First-principles data

* tungsten molybdenum oxide W3MoO12 (I4mm), [001] axis strained uniaxially by +0.8%: MS2 effective mass of electrons 0.24 mₑ
* Mn6FePd intermetallic (Pm-3): PBE (remark: not the ground state) C44 50.58 GPa, polycrystalline Poisson's ratio ν (Hill average) 0.351, longitudinal wave velocity of the polycrystalline aggregate 6.175 km/s, transverse elastic wave velocity in the polycrystal 2.955 km/s, θD from elastic constants 438.1 K
* cesium strontium bromide CsSrBr3 (Pnma), [010] axis strained uniaxially by -0.75%: PET-OMAD-S (machine-learned potential) E_strain 0.164 meV per atom, longitudinal stress in uniaxial tension (+) or compression (−) -0.178 GPa
* gallium aluminum nitride GaAl2N3 (P3m1), under biaxial strain of +3% in the (0001) plane, other dimensions fixed: PBE E_strain 27.59 meV per atom, avg. in-plane stress (+ = tension) 12.68 GPa
* tantalum niobium oxide TaNbO5 (C2/m): PBEsol (remark: doubtful) effective mass of electrons 0.40 mₑ
* ReRu (R-3m): LDA electronic DOS in a window of about ±0.2 eV centered on the Fermi energy 0.988 states/eV per atom, mean Fermi speed 5.707 10⁵ m/s
* In6Se5S, two-dimensional structure: PBEsol (remark: doubtful) direction-averaged hole mass mh (harmonic mean) 4.019 mₑ
* Zr2Ta intermetallic (P3m1): EAM (force field) mean atomic volume 21.2 Å^3/atom
* SnGeSTe (R3m), (0001) plane strained biaxially by -3.6%: rev-vdW-DF2 (remark: doubtful: so small a gap may close between the k-points) theoretical bandgap energy 0.03 eV
* Li2VCoS4 (C2/m): PBEsol ρ_calc 3.621 g/cm^3, average nearest-neighbor distance ⟨dNN⟩ 2.343 Å, a-axis length 13.05 Å, b-axis length 3.358 Å, c-axis lattice parameter 5.909 Å, ∠(a, c) of the conventional cell 116.8 deg
* strontium zirconium titanium oxide Sr3ZrTi2O9 (P-3m1), [0001] axis strained uniaxially by -3%: PBE theoretical direct gap Eg,dir 2.415 eV
* ZrTe2 (P63/mmc): rVV10 formation enthalpy -0.73 eV per atom [experiment: ZrTe2 (P-3m1): formation enthalpy = -294.1 kJ/mol (powder, 298.15 K, fluorine combustion calorimetry)]